Computed values

When hexagonal Si2 Ta1 Ti1 (P-6m2, #187) (+2.4% uniaxial strain parallel to [001]) is calculated with LDA (VWN), the density of states within about 0.2 eV of the Fermi level is 0.478 states/eV per atom and the mean Fermi velocity is 5.791 10⁵ m/s. We ran PBEsol on CeMg (Pm-3m) (+1.6% uniaxial strain along [001]) (remark: doubtful) and found that its density of states within about 0.2 eV of the Fermi level is 3.882 states/eV per atom. We ran LDA on cubic Au3 In1 (Pm-3m, #221) and found that its density of states within about 0.2 eV of the Fermi level is 0.305 states/eV per atom. When InAlSb2 (Amm2) (+4.5% shear strain between [100] and [010]) is calculated with r²SCAN, the density of states within about 0.2 eV of the Fermi level is 0.420 states/eV per atom and the shear stress is 1.101 GPa. We ran LAK on breithauptite (NiSb) and found that its density of states within about 0.2 eV of the Fermi level is 0.441 states/eV per atom. We ran r²SCAN on Cu3PTe4 (I-42m) and found that its density of states within about 0.2 eV of the Fermi level is 0.151 states/eV per atom. We ran PBEsol on hexagonal In1 P3 Sc2 (P-6m2, #187) (fixed Sc2GaP3 cell) and found that its density of states within about 0.2 eV of the Fermi level is 0.193 states/eV per atom. When Li2OsFeN6 (R-3) (at 8 GPa) is calculated with LDA, the density of states within about 0.2 eV of the Fermi level is 0.628 states/eV per atom and the largest spin moment on one atom is 0.003 μB. We ran r²SCAN on monoclinic Ni3 Pd2 Pt1 Si2 (Pm, #6) and found that its density of states within about 0.2 eV of the Fermi level is 0.468 states/eV per atom. When rhombohedral Co1 Ni1 O2 (R-3m, #166) (fixed PdCoO2 cell) is calculated with PBEsol (remark: doubtful), the density of states within about 0.2 eV of the Fermi level is 0.677 states/eV per atom and the mean Fermi velocity is 1.667 10⁵ m/s. When tetragonal In1 Na1 O1 (P4/mmm, #123) is calculated with LDA, the density of states within about 0.2 eV of the Fermi level is 0.215 states/eV per atom, the mean Fermi velocity is 6.181 10⁵ m/s, the shear modulus (Hill average) is 42.60 GPa, the Young's modulus (Hill average) is 104.0 GPa, the elastic constant C11 is 87.93 GPa and the elastic constant C12 is 34.79 GPa. We ran revTPSS on tetragonal Nb1 O6 Pb2 Zr1 (P4/mmm, #123) and found that its density of states within about 0.2 eV of the Fermi level is 0.367 states/eV per atom. When rhombohedral C1 Hf2 Mo2 N3 (R-3m, #166) is calculated with WC, the density of states within about 0.2 eV of the Fermi level is 0.448 states/eV per atom. We ran WC on zinc-blende GaBi (F-43m) (+1.6% uniaxial strain along [001]) (remark: doubtful: the k-mesh, or the interpolation on it, may be too coarse) and found that its density of states within about 0.2 eV of the Fermi level is 0.120 states/eV per atom. In the lab, unstrained MnPd2Sb (Fm-3m) shows an ordered moment of 4.4 μB (for Mn, magnetic and neutron diffraction study). When L21 MnPd2Sb (+1.6% axial strain along [001] at fixed cross-section) is calculated with PBEsol, the density of states within about 0.2 eV of the Fermi level is 0.424 states/eV per atom, the mean Fermi velocity is 5.443 10⁵ m/s, the spin polarisation near the Fermi level is -16.34 %, the largest spin moment on one atom is 3.959 μB, the energy relative to the unstrained cell is 1.614 meV/atom and the uniaxial stress, positive in tension is 2.028 GPa. We ran LDA on monoclinic Ge1 Si3 Ti1 Zr1 (C2, #5) (+1% (001) biaxial strain) and found that its density of states within about 0.2 eV of the Fermi level is 0.348 states/eV per atom, its energy relative to the unstrained cell is 2.623 meV/atom and its mean in-plane stress, positive in tension is 3.087 GPa. We ran r²SCAN on orthorhombic Cu1 Ge3 Te4 (Cmmm, #65) (at a pressure of 8 GPa) and found that its density of states within about 0.2 eV of the Fermi level is 0.328 states/eV per atom. We ran WC on hexagonal Ca1 Cd1 Ge1 (P-62m, #189) (remark: doubtful) and found that its density of states within about 0.2 eV of the Fermi level is 0.110 states/eV per atom. When monoclinic Pt1 S4 V1 (P2/m, #10) (at a pressure of 0.5 GPa) is calculated with PBE+D3(BJ), the density of states within about 0.2 eV of the Fermi level is 0.424 states/eV per atom, the spin polarisation near the Fermi level is 74.59 % and the largest spin moment on one atom is 1.139 μB. We ran r²SCAN on tetragonal Ba4 Bi1 Sb1 (I4mm, #107) (-3% (001) biaxial strain) (remark: doubtful) and found that its density of states within about 0.2 eV of the Fermi level is 0.461 states/eV per atom. We ran PBE+D3(BJ) on Na4CuTl3 (P-4m2) and found that its density of states within about 0.2 eV of the Fermi level is 0.392 states/eV per atom. When Zn2Au2O5 (P-3m1) is calculated with PBE+D3(BJ), the density of states within about 0.2 eV of the Fermi level is 0.780 states/eV per atom. When orthorhombic Ag5 Cu1 Sn2 (Pmm2, #25) (-1% (100) biaxial strain) is calculated with revTPSS, the density of states within about 0.2 eV of the Fermi level is 0.249 states/eV per atom. When hexagonal Se2 Ta1 Te2 W1 (P-6m2, #187) (-0.8% uniaxial strain parallel to [1-100]) is calculated with vdW-DF-C09, the density of states within about 0.2 eV of the Fermi level is 0.547 states/eV per atom. We ran PBEsol on tetragonal Ir1 Ta1 Zn1 Zr1 (P4mm, #99) and found that its density of states within about 0.2 eV of the Fermi level is 0.808 states/eV per atom and its mean Fermi velocity is 3.496 10⁵ m/s. We ran PBEsol on a sheet of WMo3Se12 and found that its density of states within about 0.2 eV of the Fermi level is 0.410 states/eV per atom. We ran r²SCAN on orthorhombic Au3 Pd3 Sn2 (Pmm2, #25) (-2.4% (001) biaxial strain) and found that its density of states within about 0.2 eV of the Fermi level is 0.392 states/eV per atom, its energy relative to the unstrained cell is 5.464 meV/atom and its mean in-plane stress, positive in tension is -1.815 GPa. We ran PBE on hexagonal As1 Be1 In1 (P63/mmc, #194) (fixed LiBeAs cell) and found that its density of states within about 0.2 eV of the Fermi level is 0.359 states/eV per atom. When FeCo2Ni (Cmmm) (-1.5% biaxial strain in the (001) plane) is calculated with PBE, the density of states within about 0.2 eV of the Fermi level is 0.965 states/eV per atom, the mean Fermi velocity is 2.815 10⁵ m/s, the spin polarisation near the Fermi level is -68.39 %, the largest spin moment on one atom is 2.552 μB, the energy relative to the unstrained cell is 6.162 meV/atom and the mean in-plane stress, positive in tension is -5.472 GPa. When orthorhombic Co1 Mn1 Pd1 Pt5 (Pmm2, #25) (fixed MnPdCoNi5 cell) is calculated with PBEsol, the density of states within about 0.2 eV of the Fermi level is 1.113 states/eV per atom, the spin polarisation near the Fermi level is 26.22 % and the largest spin moment on one atom is 2.091 μB. When L12 ZrAl3 (Pm-3m, #221) is calculated with optB88-vdW, the density of states within about 0.2 eV of the Fermi level is 0.468 states/eV per atom. When tetragonal N5 Nb1 Ti4 (I4/mmm, #139) (fixed Hf4NbN5 cell) is calculated with optB88-vdW (remark: doubtful), the density of states within about 0.2 eV of the Fermi level is 0.539 states/eV per atom.